Compound	Space group	System	Theory	Remark	Result	experiment
Bi2O2Se	I4/mmm	-1.6% uniaxial strain along [001]	PBEsol	-	volume 18.1 Å³/atom	unstrained Bi2O2Se (I4/mmm): volume 18.49 Å³/atom (diffraction)
MnCoAlSi	F-43m, cubic	+1.5% uniaxial strain along [111]	optB88-vdW	-	average vF 3.250 10⁵ m/s; E_strained − E_unstrained 2.046 meV/atom; uniaxial stress (tension positive) 3.848 GPa	-
Mn₂OSe	P-4m2, tetragonal	+2% biaxial strain in the (001) plane	PBEsol	-	magnetic moment per atom 0.00 Bohr magnetons per atom	-
Lu2Co2In	P4/mbm	-	PBE	-	largest local spin magnetic moment μ_spin 0.540 Bohr magnetons	-
ordered Ge₁.₅Si₁.₅N₄	R3, rhombohedral	-	optB88-vdW	doubtful: it includes the strain energy of another functional's geometry	ΔHf -0.57 eV per atom	-
gallium mononitride	-	-1% biaxial strain in the (0001) plane	PBE	-	volume 11.7 Å³/atom	unstrained GaN (P63mc): volume 11.52 Å³/atom (diffraction)
gamma-Na₂Ti₃Cl₈	-	-	revTPSS	doubtful	conduction-band effective mass 4.40 m0	-
Ga₄TeSe₂S	Cm, monoclinic	+2.4% biaxial strain in the (001) plane	rev-vdW-DF2	-	computed electronic band gap 0.53 eV	-
Y3SiN4Br	P-43m	+1.5% shear strain between [110] and [001]	PBE	doubtful: the result may have an error that comes from the set-up or the analysis	harmonic mean of the directional hole effective masses 1.327 m0	-
RbAu₃Se₂	P-3m1, trigonal	-	HSE06@PBE	-	computed smallest valence-to-conduction band gap at the same k-point 2.237 eV	-
PtNiSi₂	Pmc2₁, orthorhombic	at 5 GPa	optB86b-vdW	-	computed electronic band gap 0.00 eV	-
MoSi₂C₃	Imm2, orthorhombic	-0.75% uniaxial strain along [100]	PBE	-	density of states within about 0.2 eV of the Fermi energy 0.435 states/eV per atom; E_strained − E_unstrained 0.689 meV/atom; uniaxial stress (tension positive) -2.388 GPa	-
Zr₂SSeTe₂	P3m1, trigonal	+4.5% shear strain between [11-20] and [1-100]	PBE+D3(BJ)	-	average nearest-neighbor distance 2.695 Å; minimum first-shell distance around Te 2.879 Å; longest Te bond length in the first coordination shell 2.940 Å	-
MgCr4S6	R-3	-	PET-OMat-S (machine-learned potential)	-	stiffness matrix element C44 52.66 GPa; Voigt-Reuss-Hill Poisson ratio ν_VRH 0.167; longitudinal sound speed in the polycrystalline material 5.642 km/s; speed of sound (shear waves, polycrystal) 3.567 km/s; Debye temperature (elastic) 457.5 K	-
Ta₂NbN₃	P-6, hexagonal	-1% biaxial strain in the (10-10) plane	PBE	-	E_strained − E_unstrained 4.394 meV/atom; mean in-plane stress σ∥ (positive = tensile) -6.233 GPa	-
ordered PbS₀.₅Se₀.₅	R-3m, rhombohedral	-	PBEsol	without LO-TO splitting	highest phonon wavenumber at q = 0 (without LO–TO splitting) 191 cm^-1	-